CoSiTe4 in P2/c by r²SCAN+rVV10 -> formation energy from the elements -0.08 eV per atom
Zn<sub>2</sub>GeO<sub>4</sub> in I-42d, ISPIN = 1 by r²SCAN+U -> mean atomic volume 12.0 Å³/atom [experimental value: Zn2GeO4 (R-3): volume 13.41 Å³/atom (diffraction)]
NaPtBi in P6<sub>3</sub>/mmc by LDA -> shear modulus of elasticity 29 GPa, Young's modulus E 78 GPa
Tm<sub>5</sub>OsTe<sub>4</sub> in I4/m by r²SCAN+rVV10 (remark: 4f moments left out; the magnetic order is undecided) -> net magnetic moment μ 0.10 Bohr magnetons per atom
LaCo<sub>9</sub>Si<sub>4</sub> in I4/mcm by r2SCAN -> calculated band gap 0.00 eV [experimental value: band gap 0 eV (a metal, no gap)]
PtIr<sub>2</sub>O<sub>6</sub> in Pmn2<sub>1</sub> by r2SCAN -> mean atomic volume 10.7 Å³/atom
CrRe2IrPd2 in Ima2 by r2SCAN -> calculated band gap 0.00 eV
AlWO5 in P21/c by r²SCAN+rVV10 -> formation energy from the elements -2.46 eV per atom
MnAl<sub>3</sub>Ge in R-3m by r2SCAN -> mean atomic volume 17.7 Å³/atom
NiCoMnMo<sub>4</sub>B<sub>7</sub>N<sub>7</sub>Se<sub>2</sub>S<sub>6</sub>Cl<sub>6</sub> in P3 by HSE06 -> calculated smallest valence-to-conduction band separation at the same k-point 1.86 eV
BaLaO2 in R-3m by r2SCAN -> net magnetic moment μ 0.00 Bohr magnetons per atom
Ca<sub>3</sub>YFe<sub>4</sub>Sn<sub>12</sub> in Pm-3n by r2SCAN -> density 6.76 g/cm³, energy above the convex hull of competing phases 171 meV per atom, atomization energy per atom 3.58 eV per atom, DOS at E<sub>F</sub> 0.52 per eV per atom